Calculated properties

We ran optB88-vdW on CoAl (Imma) and found that its magnetic moment per atom is 0.00 μ_B/atom.
We ran vdW-DF-cx on WVS₂Se₂ (P3m1) (+1% (0001) biaxial strain) and found that its magnetic moment per atom is 0.13 μ_B/atom.
When CsTiSSe (Pmm2) is calculated with HSE06, the magnetic moment per atom is 0.25 μ_B/atom.
When MoReS₃Se (P3m1) is calculated with revPBE, the magnetic moment per atom is 0.00 μ_B/atom.
We ran r²SCAN on FeMn₂As₂O₉ (I4cm) and found that its magnetic moment per atom is 1.00 μ_B/atom.
When MgV2F10 (C2/m) is calculated with r²SCAN, the magnetic moment per atom is 0.00 μ_B/atom.
We ran PBEsol on MnFeNi₆ (P4/mmm) and found that its magnetic moment per atom is 1.22 μ_B/atom.
We ran LDA on VSn₂S₅Se (P3m1) and found that its magnetic moment per atom is 0.11 μ_B/atom.
We ran r²SCAN on TlCr₃TaO₉ (P-6c2) and found that its magnetic moment per atom is 0.43 μ_B/atom.
We ran LDA on CrGaS₂Br₂ (Pmm2) and found that its magnetic moment per atom is 0.50 μ_B/atom.
We ran PBEsol on HfZrCrN₃ (P3m1) (remark: not the ground state) and found that its magnetic moment per atom is 0.31 μ_B/atom.
We ran PBEsol on Mn₂SeTe (P2/m) (uniaxial strain ∥ [001]: +1.5%) and found that its magnetic moment per atom is 0.00 μ_B/atom.
We ran r²SCAN on VFe₈Zn₃O₁₆ (P-4m2) and found that its magnetic moment per atom is 1.32 μ_B/atom.
We ran PBE+D3(BJ) on SnVS₂Se₂ (P-6m2) and found that its magnetic moment per atom is 0.14 μ_B/atom.
We ran PBEsol on Re₂O₄Cl₅ (P1) (+1.5% (001) biaxial strain) and found that its magnetic moment per atom is 0.09 μ_B/atom.
We ran r²SCAN on Re₆Co₂PbO₁₈ (R-3m) and found that its magnetic moment per atom is 0.06 μ_B/atom.
We ran PBE on ThCr2Si2-type BaCo2As2 (I4/mmm) and found that its magnetic moment per atom is 0.20 μ_B/atom.
When Fe5CoNi2B8 (Pm) (-2% uniaxial strain along [100]) is calculated with PBEsol, the magnetic moment per atom is 0.20 μ_B/atom.
When L12 Fe₃Ga (Pm-3m) is calculated with r²SCAN, the magnetic moment per atom is 1.81 μ_B/atom.
When MnFe₂Ni₉ (P4/mmm) ((110) in-plane biaxial strain of +3%, no out-of-plane cell relaxation) is calculated with revPBE, the magnetic moment per atom is 1.23 μ_B/atom.
When CuCl₂ (Pnnm) is calculated with rev-vdW-DF2, the magnetic moment per atom is 0.30 μ_B/atom.
When PdMn (Pm-3m) (with the lattice vectors of NiMn) is calculated with r²SCAN, the magnetic moment per atom is 2.20 μ_B/atom.
We ran PBE on CuIn₂Al₃O₈ (Cm) (-0.8% (001) biaxial strain) and found that its magnetic moment per atom is 0.01 μ_B/atom.
We ran PBEsol on HfCoSi (F-43m) and found that its magnetic moment per atom is 0.26 μ_B/atom.
When an atomically thin sheet of PbMnCl₂I₂ (+4.8% in-plane biaxial strain) is calculated with HSE03, the magnetic moment per atom is 0.83 μ_B/atom.
When Mn₂AlP₂ (Cmmm) is calculated with LDA, the magnetic moment per atom is 0.65 μ_B/atom.
When Nd2SbO2 (I4/mmm) is calculated with PBE (remark: doubtful: the run may have ended in a false, metastable or unconverged electronic or spin state), the magnetic moment per atom is 1.24 μ_B/atom.
We ran r²SCAN on Zn₂MnAs₂O₉ (I4cm) and found that its magnetic moment per atom is 0.21 μ_B/atom.
When LaMnAl₂ (P4/mmm) is calculated with PBE, the magnetic moment per atom is 0.33 μ_B/atom.
We ran PBE on FeCo (C2/m) (with the lattice vectors of RuCo) and found that its magnetic moment per atom is 2.22 μ_B/atom. When unstrained Fe0.5Co0.5 (Pm-3m) is measured, the saturation moment per atom is 2.42 μB (magnetization).
We ran PBE on Co₂Ag₂AlAs (P3m1) (uniaxially strained by +4.5% along [0001], zero transverse strain) (remark: doubtful) and found that its magnetic moment per atom is 0.00 μ_B/atom.
When Mn₂FeNi (P4/mmm) is calculated with PBE, the magnetic moment per atom is 1.87 μ_B/atom.